{"compound": "PdHfSi", "space_group": "Pnma", "observed": "volume = 16.05 Å³/atom (diffraction)", "method": "SevenNet-0 (machine-learned potential)", "atomic volume [Å³/atom]": 16.3}
{"compound": "PdRb2H4", "space_group": "I4/mmm", "method": "DFT-HSE06", "calculated bandgap [eV]": 3.81}
{"compound": "Nb2AsP", "space_group": "C2", "method": "DFT-r2SCAN", "a-axis lattice constant [Å]": 10.75, "b lattice parameter [Å]": 11.60, "lattice constant c [Å]": 4.811, "conventional unit cell angle β [deg]": 116.5}
{"compound": "SrMgCu2Si2", "space_group": "P-3m1", "system": "neutral H interstitial, 24-atom cell", "method": "DFT-HSE06", "density of states within about 0.4 eV of the Fermi energy [states/eV per atom]": 0.302}
{"compound": "SrCoRuGe2", "space_group": "I-4m2", "system": "neutral Co vacancy, 25-atom cell", "method": "DFT-r2SCAN", "density of states within about 0.4 eV of the Fermi energy [states/eV per atom]": 0.528}
{"compound": "La2Te3MoO12", "space_group": "Pnma", "method": "DFT-PBEsol", "enthalpy of formation [eV/atom]": -2.06}
{"compound": "Al9Mn2Ba", "space_group": "P6/mmm", "method": "DFT-PBEsol", "incompressibility [GPa]": 75}
{"compound": "AlGaNAs(1 1 0) surface", "space_group": "Pmn21", "system": "thickness t = 12.6 Å", "method": "DFT-PBEsol", "electron affinity χ [eV]": 5.15}
{"compound": "RuAsSe", "space_group": "P21", "method": "DFT-PBEsol", "transverse elastic wave velocity in the polycrystal [km s⁻¹]": 3.463, "ΘD (elastic) [K]": 441.6}
{"compound": "Ag3KRb2Sb2", "space_group": "R-3m", "system": "neutral antisite K on the Ag sublattice, 32-atom supercell", "method": "DFT-HSE06", "calculated largest eigenvalue gap in the neighborhood of the Fermi level [eV]": 0.897, "calculated energy separation between the highest filled and lowest empty states [eV]": 0.897}
{"compound": "Ga2CuAuLa(1 1 0) surface", "space_group": "P4/nmm", "system": "thickness t = 4.3 Å", "method": "DFT-HSE06", "density of states within about 0.2 eV of the Fermi energy [states/eV per atom]": 0.550}
{"compound": "Bi2ZnF8(0 1 0) surface", "space_group": "C2/m", "system": "thickness t = 7.3 Å", "method": "HISS", "remark": "doubtful: it includes the strain energy of another functional's geometry", "surface energy per unit area [J m-2]": 0.41}
{"compound": "CaHgBr2", "space_group": "R-3m", "system": "(11-20) surface, 4.1 Å film", "method": "r2SCAN+SOC", "electron affinity χ [eV]": 2.32}
{"compound": "Ni12Zr2Si7", "space_group": "P-3", "system": "As dopant on a Si site (6-fold site), 1-in-14 replacement", "method": "DFT-PBEsol", "density of states within about 0.4 eV of the Fermi energy [states/eV per atom]": 0.545}
{"compound": "Cu2Co4Nb5Ta", "space_group": "I4/mmm", "method": "BEEF-vdW", "remark": "doubtful: it includes the strain energy of another functional's geometry", "enthalpy of formation [eV/atom]": 0.01}
{"compound": "GaSc3Y2N6(1 0 0) surface", "space_group": "C2/m", "system": "thickness t = 6.9 Å", "method": "HISS", "electron affinity χ [eV]": 1.38}